First-principles data

Calculations on rhombohedral Sn₆GeSi₉ in R3m with GFN1-xTB (tight binding) yield a bulk modulus K of 60 GPa. With GGA-PBE, we obtain for GaAl5N6 in Pm a computed electronic band gap of 3.2 eV. With GGA-PBE, we obtain for tetragonal In₂AsSb in P-4m2 an E_form of -0.2 eV/atom. Calculations on w-boron nitride in P6₃mc with GW (G0W0 from LDA) yield a computed minimum direct energy gap of 10.20 eV. When BN (hexagonal (h-BN), P63/mmc) is measured, the smallest direct gap is 6.45 eV (film, doped, 300 K, photocurrent excitation spectroscopy). With PET-MAD-S 1.6+D3(BJ) (machine-learned potential), we obtain for trigonal PtAg₂F₆ in P-3m1 (remark: doubtful: the cell is unstable against strain in DFT) an elastic tensor component C44 of 9.31 GPa, a ν_H of 0.391, an aggregate compressional wave velocity V_P of 3.342 km/s, an aggregate shear-wave velocity V_S of 1.416 km/s and a Debye temperature Θ_D from the average sound velocity of 204.8 K. Calculations on Ca2Hg3Ge in R-3m (+3% uniaxial strain along [11-20], other dimensions held) with GGA-PBE yield an average nearest-neighbour interatomic distance of 3.132 angstrom, a minimum first-shell distance around Ge of 3.044 angstrom and a first-shell Ge bond distance (max.) of 3.065 angstrom. Calculations on rhombohedral Sc₃GaO₆ in R3 (-1% biaxial strain in the (0001) plane) with r²SCAN yield an a-axis length of 5.210 angstrom, a unit-cell parameter c of 14.20 angstrom, a D_calc of 4.488 g cm⁻³, an average nearest-neighbour interatomic distance of 2.006 angstrom, a minimum first-shell distance around Ga of 1.953 angstrom and a first-shell Ga bond distance (max.) of 2.088 angstrom. Calculations on Ni2InAl3 in Fmm2 with GGA-PBEsol yield a density of states N(E) averaged over approximately E_F ± 0.2 eV of 0.435 states/eV per atom. With SevenNet-l3i5 (machine-learned potential), we obtain for tetragonal Ag₂NaAsS₄ in I-42m an E_form of -0.3 eV/atom. With r2SCAN+rVV10, we obtain for rhombohedral ReSSe in R3m (on the lattice of WSSe) a density of states N(E) averaged over approximately E_F ± 0.2 eV of 0.881 states/eV per atom and a mean Fermi speed of 2.681 10⁵ m/s. Calculations on tetragonal InRbS₂ in I-42d (at 3 GPa) with DFT-LDA yield a hole effective mass m_h* harmonically averaged over directions of 0.558 m0. With GGA-PBEsol, we obtain for hexagonal Zn₂La in P6/mmm a volume per atom of 21 Å³ per atom. When Zn2La (Imma) is measured, the volume is 23.00 Å³/atom (diffraction). Calculations on YTaO4 in I-4m2 with AM05 yield an E_form of -3.2 eV/atom. In experiments on YTaO4 (M' monoclinic, P2/c), the formation enthalpy is -2067 kJ/mol (powder, 298 K, oxide melt solution calorimetry with literature oxide enthalpies). Calculations on Ni6CdAlC2 in P4/mmm with MACE-MPA-0 (machine-learned potential) yield a G_VRH of 62.72 GPa, a Hill-averaged Young's modulus of 168.5 GPa, an elastic tensor component C11 of 300.1 GPa, an elastic tensor component C12 of 117.6 GPa, an elastic tensor component C13 of 125.0 GPa and an elastic tensor component C33 of 279.1 GPa. Calculations on cubic ZnInAs in F-43m with GGA-PBEsol yield a density of states N(E) averaged over approximately E_F ± 0.2 eV of 0.323 states/eV per atom and a mean Fermi speed of 8.457 10⁵ m/s. With DFT-LDA, we obtain for ZrPtS4 in P2/m a hole effective mass m_h* harmonically averaged over directions of 0.491 m0.